First-principles data

As measured, ZnS (P63mc) has a band gap of 3.85 eV (4H). According to DFT-LDA, 4H-ZnS in P63mc (started as P63mc) has a computed band gap of 2.15 eV.
At the DFT (PBEsol) level, GaAlAs2 in P-4m2 (on the lattice of GaAlP2) shows a bulk modulus of 115 GPa.
In the lab, ZnCu (Pm-3m) shows a band gap of 0 eV (metallic, no gap). At the DFT (PBE) level, ZnCu in Pmma shows a computed band gap of 0.00 eV.
At the DFT (PBEsol) level, AlH3 in R-3c (at 10 GPa) shows a hole mass (harmonic mean over directions) of 0.728 m_e, a shear modulus (Hill average) of 66.33 GPa, a Young's modulus (Hill average) of 156.7 GPa, an elastic constant C11 of 161.1 GPa and an elastic constant C12 of 24.81 GPa.
In experiments on GaP (F-43m), the Poisson's ratio is 0.305 (298 K), the Knoop hardness is 8.34 GPa, the longitudinal speed of sound is 6.32 km/s (298 K), the transverse speed of sound is 3.75 km/s and the Debye temperature is 445 K (cubic, 300 K). At the DFT (PBEsol) level, gallium monophosphide shows a Poisson's ratio (Hill average) of 0.242, a Vickers hardness (empirical estimate) of 7.955 GPa, a longitudinal speed of sound in a polycrystal of 6.103 km/s, a transverse speed of sound in a polycrystal of 3.561 km/s and an elastic Debye temperature of 432.3 K.
According to DFT (PBEsol), aluminium has a highest zone-centre vibration of the computed cell of 328.6 cm⁻¹.
As measured, unstrained CdF2 (Fm-3m) has an electron mass of 0.4 m_e. According to DFT (PBEsol), fluorite cadmium difluoride (+2.4% (001) biaxial strain) has a mean electron mass of 0.37 m_e.
In experiments on Na2O (Fm-3m), the volume is 14.25 Å³/atom (diffraction). At the DFT (PBEsol) level, antifluorite sodium monoxide shows a volume of 14.1 Å³/atom.
According to PBE0@PBE, tetragonal BaO2 in I4/mmm (+2.4% biaxial strain in the (001) plane, other dimensions held) has a computed smallest direct gap of 4.587 eV.
In the lab, GeTe (R3m) shows a bulk modulus of 49.9 GPa. According to DFT (PBEsol), alpha-GeTe in R3m has a bulk modulus of 44 GPa.
At the DFT (PBEsol) level, Ta2MoCN2 in Amm2 shows a lowest optical phonon at the zone centre (negative if imaginary) of 181.6 cm⁻¹, an electron-phonon coupling constant λ of 0.195 and an electrons' mean free path at 300 K of 16.74 nm.
When MgZn2O3 (alloy, P63mc) is measured, the band gap is 3.99 eV (film, optical transmission). At the PBE+D3(BJ) level, MgZn2O3 in I-4m2, #119 shows a computed smallest direct gap of 1.587 eV.
In experiments on Ta (Im-3m), the volume is 18.01 Å³/atom (diffraction). According to DFT (PBE), bcc elemental tantalum has a volume of 18.3 Å³/atom.
At the DFT-LDA level, ScAl3N4 in P3m1, #156 shows a volume of 11.1 Å³/atom.
At the DFT-LDA level, PdAg2Sn in Fm-3m, #225 shows an energy of formation of -0.10 eV/atom.
At the DFT (PBEsol) level, Sc2BSi2 in I4/mmm, #139 shows a volume of 17.4 Å³/atom.
According to DFT (PBEsol), RhIrAgCu in P3m1, #156 (remark: without LO-TO splitting) has a top optical phonon of 243 cm-1.
Experimentally, LiI (Fm-3m) has a shear modulus of 10.89 GPa (NaCl structure, polycrystal, 298 K, Voigt-Reuss-Hill average of single-crystal constants, from single-crystal elastic constants), a Young's modulus of 27.45 GPa (NaCl structure, polycrystal, 298 K, Voigt-Reuss-Hill average of single-crystal constants, from single-crystal elastic constants), a C11 of 28.5 GPa (NaCl type, 298 K, adiabatic), a C12 of 14 GPa (NaCl type, 298 K, adiabatic) and a C44 of 13.5 GPa (single crystal, 298 K). At the PET-OMAD-S (machine-learned potential) level, cubic lithium iodide shows a shear modulus (Hill average) of 14.98 GPa, a Young's modulus (Hill average) of 36.54 GPa, an elastic constant C11 of 42.14 GPa, an elastic constant C12 of 11.52 GPa, an elastic constant C44 of 14.76 GPa and a highest zone-centre vibration of the computed cell of 179.1 cm⁻¹.
At the HSE06@PBE level, rock-salt BaTe in Fm-3m shows a computed smallest direct gap of 2.582 eV.
In experiments on Cs2SnCl6 (vacancy-ordered double perovskite, Fm-3m) at ambient pressure, the band gap is 3.9 eV. At the HSE06@PBE level, vacancy-ordered double perovskite cesium chlorostannate (P = 6 GPa) shows a computed smallest direct gap of 3.532 eV.
According to DFT (PBE), rhodium aluminide in P3m1, #156 has a density of states within about 0.2 eV of the Fermi level of 0.728 states/eV per atom and a mean Fermi velocity of 4.571 10⁵ m/s.
In experiments on SiC (cubic, F-43m), the smallest direct gap is 6.0 eV (300 K). At the HSE06@PBE level, 2H-carborundum shows a computed smallest direct gap of 5.071 eV.
At the WC level, α′-Ag3In in Pm-3m, #221 shows a Poisson's ratio (Hill average) of 0.382, a longitudinal speed of sound in a polycrystal of 3.649 km/s, a transverse speed of sound in a polycrystal of 1.595 km/s and an elastic Debye temperature of 203.9 K.
According to DFT-LDA, InAlSb2 in R3m, #160 has a volume of 30.8 Å³/atom.